Formula	Symmetry	System	Method	Result	experiment
CaRhO6I	P312	cell parameters taken from BaRhO6I	hybrid DFT (HSE06)	calculated smallest direct gap 3.053 eV	-
RbCaCO3F	P-6m2	cell parameters taken from RbSrCO3F	vdW-DF3-opt2	calculated smallest direct gap 3.839 eV	-
Sn2Ge2S2TeSe	Pm	-	hybrid DFT (HSE06)	calculated smallest direct gap 1.466 eV	-
RbScGeCl6	P312	(10-10) biaxial strain, ε_∥ = -2.25%, ε_⊥ = 0	hybrid DFT (HSE06)	calculated smallest direct gap 4.405 eV; mean in-plane stress, positive in tension -0.807 GPa	-
MoSeTe	R3m	+1.5% biaxial strain in the (0001) plane	HSE12	calculated smallest direct gap 1.702 eV	-
GaAl2N3 (gallium aluminum nitride)	P6_3mc	-	HSE03	calculated smallest direct gap 4.336 eV	GaAl2N3 (alloy, P63mc): band gap 4.87 eV (film, optical transmittance and reflectance)
ordered Al0.25Ga0.75P	P3m1	-	hybrid DFT (HSE06)	calculated smallest direct gap 2.289 eV	-
zinc telluride (ZnTe)	F-43m	applied [110]–[001] shear of +0.75%	DD-r²SCANH	calculated smallest direct gap 2.366 eV	unstrained ZnTe (zinc blende, F-43m): band gap 2.25 eV
CdHfN2 (cadmium hafnium nitride)	I4_1/amd	-	hybrid DFT (HSE06)	calculated smallest direct gap 2.725 eV; hole mass (harmonic mean over directions) 0.561 m_e	-
Al4C2SSe	I-4	applied [100]–[001] shear of +3.6%	GW (G₀W₀@r²SCAN)	calculated smallest direct gap 2.373 eV	-
InGa2PSb2	I-4m2	-	r²SCANh	calculated smallest direct gap 0.729 eV	-
trigonal lithium niobate	-	at a pressure of 12 GPa	revPBE0	calculated smallest direct gap 6.106 eV	LiNbO3 (R3c) at ambient pressure: smallest direct gap 3.8 eV (single crystal, optical absorption)
K2CdSnS4	I-42m	+1.5% biaxial strain in the (110) plane	SCAN0	calculated smallest direct gap 4.108 eV	-
PdV2O6 (palladium vanadium oxide)	C2/m	-	rMS-RPBEl	calculated smallest direct gap 1.565 eV	-
Tl2PdCl3Br	Amm2	-1.6% uniaxial deformation along [001]	hybrid DFT (HSE06)	calculated smallest direct gap 2.637 eV	-
Al2Ga2SbAs3	Pmm2	-0.75% (001) biaxial strain	DD-RSH-CAM	calculated smallest direct gap 1.442 eV	-
CsRbHCl	R3m	+0.8% (0001) biaxial strain	DFT (PBEsol)	calculated smallest direct gap 3.410 eV	-
hafnium triselenide (HfSe3)	P2_1/m	-1.5% uniaxial deformation along [010]	r²SCAN+rVV10	calculated smallest direct gap 0.677 eV	-
2H-silicon carbide	P6_3mc	(11-20) biaxial strain, ε_∥ = +1.5%, ε_⊥ = 0	DFT (PBEsol)	calculated smallest direct gap 3.809 eV	unstrained SiC (3C, F-43m): smallest direct gap 6.0 eV (298 K)
AcAgOTe	P4/nmm	-	CAM-B3LYP	calculated smallest direct gap 4.675 eV; shear modulus (Hill average) 29.94 GPa; Young's modulus (Hill average) 77.06 GPa; elastic constant C11 121.5 GPa; elastic constant C12 37.42 GPa; elastic constant C13 41.06 GPa	-
Cd3Zn2S3Se2	R3m	-	HISS	calculated smallest direct gap 2.593 eV	-
lithium gallate (LiGaO2)	I-42d	-	DD-r²SCANH	calculated smallest direct gap 6.592 eV	LiGaO2 (Pna21): optical gap 5.6 eV (at an unstated temperature, on a sample made by ion exchange)
Na2GeN2	I4/mmm	+0.75% biaxial strain in the (100) plane	PBEsol+SOC	calculated smallest direct gap 0.596 eV	-
RbLi2YCl6 (rubidium lithium yttrium chloride)	R-3	applied [0001]–[1-100] shear of +3.6%	TASK	calculated smallest direct gap 7.074 eV	-